DFT results

Within r2SCAN meta-GGA, Mg2Cd2SSeTe2 in Pmm2, orthorhombic (+1% biaxial strain in the (001) plane) is found to have a unit-cell parameter a of 4.440 angstrom, a b-axis length of 8.926 angstrom, a cell length c of 6.045 angstrom, a D$_{calc}$ of 4.434 g/cc, an average nearest-neighbor distance ⟨d$_{NN}$⟩ of 2.617 angstrom and a minimum distance from Mg to its nearest neighbors of 2.508 angstrom. A freestanding sheet of PbHfTe2Se2 (on the lattice of HfSnTe2Se2) was studied in GGA-PBEsol, where its calculated band gap E$_g$ equals 0.00 eV. When ZrAg (P4/nmm) is measured, the volume is 19.85 Å³/atom (diffraction). ZrAg in Pm$\bar{3}$m, no. 221 was studied in MEAM (force field), where its atomic volume equals 20.2 A^3/atom. Within r2SCAN meta-GGA, InScO$_3$ in R3c, no. 161 is found to have an atomic volume of 12.2 A^3/atom. Within DFT-LDA, iron orthovanadate-II (+2.25% [010]/[001] shear strain) is found to have a net magnetic moment μ of 0.64 μB per atom. CaGeSi in R3m, no. 160 was studied in PBE+D3, where its ΔH$_f$ equals -0.45 eV per atom. In the lab, RbTaO3 (C2/m) shows a volume of 16.53 Å³/atom (diffraction). RbTaO3 in R3m was studied in MACE-MPA-0 (machine-learned potential), where its atomic volume equals 13.7 A^3/atom. InAl$_5$P$_6$ in Pmm2, no. 25 was studied in optB88-vdW, where its direction-averaged hole mass m$_h$ (harmonic mean) equals 0.463 m0. CdZnGeO$_4$ in Pmma, no. 51 (using the CdZnSnO$_4$ cell parameters) was studied in GGA-PBE, where its average nearest-neighbor distance ⟨d$_{NN}$⟩ equals 2.026 angstrom and its average Ge-site bond length (6 nearest neighbors) equals 2.047 angstrom. Pt2Ni2GeSi in Cm was studied in r2SCAN+rVV10, where its ΔH$_f$ equals -0.44 eV per atom. ordered Sn$_{0.5}$Ge$_{0.5}$O in Cmc2$_1$, no. 36 (pressure: 2 GPa) was studied in rev-vdW-DF2, where its unit-cell parameter a equals 4.632 angstrom, its b-axis length equals 4.851 angstrom, its cell length c equals 11.05 angstrom, its D$_{calc}$ equals 5.976 g/cc, its average nearest-neighbor distance ⟨d$_{NN}$⟩ equals 1.988 angstrom and its minimum distance from Sn to its nearest neighbors equals 2.159 angstrom. Mn4SeTe3 in P4mm (on the lattice of Fe4SeTe3) was studied in vdW-DF-cx, where its average DOS within approximately ±0.2 eV of the Fermi level equals 0.817 states/eV per atom, its spin polarization around the Fermi energy equals 66.57 % and its largest atomic spin magnetic moment equals 1.659 μ_B. As measured, unstrained Ba2YNbO6 (Fm-3m) has a volume of 14.99 Å³/atom (diffraction). double perovskite barium yttrium niobate (biaxially strained by +0.5% in the (111) plane) was studied in r2SCAN meta-GGA, where its atomic volume equals 15.2 A^3/atom. BaSr$_2$Sn$_3$O$_9$ in Cmmm, no. 65 was studied in MACE-MPA-0 (machine-learned potential), where its atomic volume equals 14.1 A^3/atom. Hf$_3$ZrC$_2$N$_2$ in Pm, no. 6 (uniaxial strain ε = +1% along [001]) was studied in MACE-MPA-0 (machine-learned potential), where its atomic volume equals 12.2 A^3/atom. Within GGA-PBE, TiSi$_3$O$_8$ in C2/m, no. 12 (biaxially strained by +1.5% in the (010) plane) is found to have an atomic volume of 8.9 A^3/atom.